- VNbO₅ (space group Cm, #8), (001) in-plane biaxial strain of -2.4%: PBEsol atomic volume 13 Å3/atom
- wurtzite AlP (space group P63mc), +3% uniaxial strain along [1-100]: HSE06@PBE computed bandgap energy 2.4 eV [measured: unstrained AlP (F-43m): band gap = 2.5 eV]
- ordered Si₀.₅Ge₀.₁₂₅Sn₀.₃₇₅ (space group Cm, #8), (001) in-plane biaxial strain of -1.2%: r²SCAN computed bandgap energy 0.0 eV
- ordered Sn₀.₁₂₅Si₀.₃₇₅Ge₀.₅ (space group Cm, #8), Cm chemical order, 42% hetero-pairs: GFN1-xTB (tight binding) energy relative to the Cm ordering with 33% unlike pairs -6.715 meV atom⁻¹
- WZn₂GeO₆ (space group R3, #146): PET-OMAD-S (machine-learned potential) bulk modulus B0 106 GPa
- ZnMg₂O₃ (space group P-6m2, #187): r²SCAN ΔE relative to the P-3m1 configuration -2.486 meV atom⁻¹
- TaZrPb₂O₆ (space group P4/mmm, #123), pressure: 12 GPa: r²SCAN computed bandgap energy 0.0 eV
- TiZr₂HfO₈ (space group Pm, #6), under uniaxial strain of -0.5% in the [001] direction: PET-MAD-S 1.6 (machine-learned potential) atomic volume 20 Å3/atom
- Nb₂ZrHfN₄ (space group P2/m, #10), lattice fixed to that of HfTiNb₂N₄: PBE computed bandgap energy 0.0 eV
- hexagonal Y₂O₃ (space group P-3m1, #164), pressure: 5 GPa: GLLB-SC electron effective mass m* 0.91 mₑ
- SnGeSi₂O₈ (space group Cmm2, #35), (100) in-plane biaxial strain of -1.6%: PBEsol lattice constant a 6.178 Å, cell length b 6.175 Å, lattice parameter c 5.681 Å, crystal density 5.753 g/cm^3, average distance from each atom to its closest neighbor 1.805 Å, distance from tin to the closest atom in its first coordination shell 1.990 Å
- AlMnLa₂O₆ (space group P4/mmm, #123), pressure: 5 GPa: PBE lattice constant a 3.832 Å, lattice parameter c 7.605 Å, crystal density 6.777 g/cm^3, average distance from each atom to its closest neighbor 2.055 Å, mean Mn-site bond distance (CN = 6) 1.925 Å
- NaCl-type BiSc: PBE electronic density of states near the Fermi level (within about 0.2 eV) 0.199 states/eV per atom, mean magnitude of the group velocity on the Fermi surface 6.046 10⁵ m/s
- Ti₃Se₄ (space group C2/m, #12), [001], [010] shear strain component = +4.5%: PBEsol net magnetization 0.0 Bohr magnetons per atom
- Ge2Ga2Te5 (space group P-3m1): r²SCAN electronic density of states near the Fermi level (within about 0.2 eV) 0.371 states/eV per atom
- In₆P₅As (space group C222, #21), (001) in-plane biaxial strain of +2%: GFN1-xTB (tight binding) strain energy Es 4.606 meV atom⁻¹, average in-plane stress (tensile positive) 1.384 GPa